First-principles data

At the rigid-ion Morse (force field) level, GeZrO4 (No. 14) shows a volume of 11.0 Å³/atom. Experimentally, GeZrO4 (I41/a) has a volume of 10.41 Å³/atom (diffraction).
At the vdW-DF level, CoCuAg (No. 107) (at 3 GPa) shows a volume of 14.0 Å³/atom.
At the SevenNet-0 (machine-learned potential) level, Mo6Al7 (R-3m) (+1.6% uniaxial strain along [11-20]) shows a volume of 15.3 Å³/atom.
According to PBEsol, B1 terbium monoarsenide (+1% uniaxial strain along [110]) has a volume of 24.0 Å³/atom. In the lab, unstrained TbAs (Fm-3m) shows a volume of 24.73 Å³/atom (diffraction).
At the PET-OMat-S (machine-learned potential) level, HfTaC2 (R-3m) shows a volume of 11.8 Å³/atom.
At the PET-MAD-S 1.6 (machine-learned potential) level, Ga3In2PSb4 (No. 160) (-3% biaxial strain in the (10-10) plane) shows a volume of 28.5 Å³/atom.
According to PBEsol, ZnCdMg2O4 (No. 99) has a volume of 10.5 Å³/atom.
At the PBEsol level, HgCdSSe (No. 160) shows a volume of 26.8 Å³/atom.